Simulation summary

vdW-DF3-opt2 gives Ca1 N1 O2 Ta1 (space group Pmc21) a length of lattice vector a of 7.791 angstrom, a lattice constant b of 5.546 angstrom and a length of lattice vector c of 5.666 angstrom.
revPBE+D3 predicts that Aurivillius-phase SrBi2Nb2O9 (space group Cmc21) has a volume of 13.7 Å³/atom. As measured, SrBi2Nb2O9 (Cmc21) has a volume of 13.53 Å³/atom (diffraction).
PBE gives Dy4 Ga1 S9 Sb1 (space group Aea2) a length of lattice vector a of 13.539 angstrom, a lattice constant b of 13.876 angstrom and a length of lattice vector c of 14.196 angstrom. Experimentally, it has a = 13.476, b = 13.81, c = 14.011 Å (293 K, diffraction, on the paper's own axes).
r2SCAN gives Ba3 Se7 Th1 (space group Imm2) a length of lattice vector a of 5.856 angstrom, a lattice constant b of 12.576 angstrom and a length of lattice vector c of 9.604 angstrom.